Computed values

MACE-MPA-0 (machine-learned potential) predicts that Zr4Pd5In (P4/mmm) (-1% uniaxial deformation along [110]) has a volume of 19 Å³ per atom.
DFT (r2SCAN) predicts that Pb4SSeTe2 (Imma) (Imma chemical order, 46% hetero-pairs) has a volume of 31 Å³ per atom.
DFT (r2SCAN) gives Mn2Al5Ga (Pbam) (remark: not the ground state) a density of states within about 0.4 eV of the Fermi level of 0.378 states/eV per atom and a largest spin moment on one atom of 3.418 μB.
BEEF-vdW gives TiSTe (P3m1) a density of states within about 0.2 eV of the Fermi level of 0.501 states/eV per atom.
As measured, unstrained HfN (Fm-3m) has a volume of 11.53 Å³/atom (diffraction). SevenNet-l3i5 (machine-learned potential) predicts that HfN (P-62m) ((0001) plane strained biaxially by -3%) has a volume of 12 Å³ per atom.
HISS gives RuFeCoGa (F-43m) a volume of 13 Å³ per atom.
rev-vdW-DF2 predicts that Pt5S3Se6Te (P3m1) ((0001) plane strained biaxially by +1.5%) has a volume of 20 Å³ per atom.
evGW0@r2SCAN predicts that ZrGeO4 (P4/nbm) ((001) plane strained biaxially by +1%) has a computed band gap of 5.6 eV.